When magnesium on the titanium site in Ti3Al (No. 194) (biaxial ε∥ = -2.25% on (0001), doping level 1/18) is calculated with MACE-MPA-0 (machine-learned potential), the energy of substitution is 0.86 eV.
When CuInSSe (No. 156) is calculated with r2SCAN, the computed electronic band gap is 0.00 eV. Experiment gives CuInSSe (alloy, I-42d) a band gap of 1.2 eV.
When IrAgSi2 (No. 31) is calculated with r2SCAN, the ΔHf is -0.10 eV atom⁻¹.
We ran r2SCAN on a neutral iodine interstitial in TlI (No. 139) ((001) biaxial strain ε = +1%, 32-atom cell, I-rich limit) (remark: doubtful: it includes the strain energy of another functional's geometry) and found that its E_f is 1.03 eV.